Calculated properties

* ZnS in P42/mnm: r2SCAN+rVV10 average volume per atom 20.3 A^3/atom [experiment: ZnS (16-layer polytype, P63mc): volume 19.78 Å³/atom (diffraction)]